Computed values

RbCuTe in P4/nmm, at a (001) biaxial strain of +1% | DFT (PBE) | unit-cell parameter a: 4.769 Å | lattice parameter c: 8.065 Å
Zr4CN3 in R-3m, scandium incorporated on the zirconium sublattice (Sc_Zr) (next to 3 C and 3 N), on 1 of 16 sublattice sites | DFT (PBE) | unit-cell parameter a: 3.271 Å | lattice parameter c: 32.06 Å | average nearest-neighbor distance at the 6-coordinate dopant site: 2.325 Å | ΔV_atom/V_atom: -0.274 %
θ-Al2O3 in C2/m | DFT (PBEsol) | unit-cell parameter a: 11.81 Å | cell parameter along the b axis: 2.921 Å | lattice parameter c: 5.637 Å | ∠(a, c) of the conventional cell: 104.1 °; vs measured: a = 11.854, b = 2.904, c = 5.622 Å (neutron powder diffraction, on the paper's own axes)
HgZnO2 in R3m, N substituting for O (4-fold site), 12.5% N | DFT (PBEsol) | unit-cell parameter a: 3.310 Å | lattice parameter c: 17.76 Å | average nearest-neighbor distance at the 4-coordinate dopant site: 2.001 Å | ΔV_atom/V_atom: -0.830 %
SnSiO4 in P-421m | DFT (PBEsol) | unit-cell parameter a: 4.473 Å | lattice parameter c: 5.941 Å | D_calc: 5.889 g cm⁻³ | average nearest-neighbor distance: 1.835 Å | smallest interatomic separation: 1.796 Å
CaF2-type CoSi2, gold incorporated on the cobalt sublattice (Au_Co), on 1 of 8 sublattice sites | DFT (PBEsol) | unit-cell parameter a: 5.379 Å | average nearest-neighbor distance at the 8-coordinate dopant site: 2.501 Å | ΔV_atom/V_atom: 3.843 %
ZnSnF6 in Pm, Pb substituting for Sn, 1 in 4 | DFT (PBE) | unit-cell parameter a: 4.256 Å | cell parameter along the b axis: 5.693 Å | lattice parameter c: 5.091 Å | average nearest-neighbor distance at the 6-coordinate dopant site: 2.136 Å | ΔV_atom/V_atom: 2.076 %
CuPt-ordered InGaP2, magnesium incorporated on the indium sublattice (Mg_In), dopant: Mg, 14.3% | DFT (PBEsol) | unit-cell parameter a: 3.972 Å | lattice parameter c: 19.80 Å | average nearest-neighbor distance at the 4-coordinate dopant site: 2.474 Å | ΔV_atom/V_atom: -0.712 %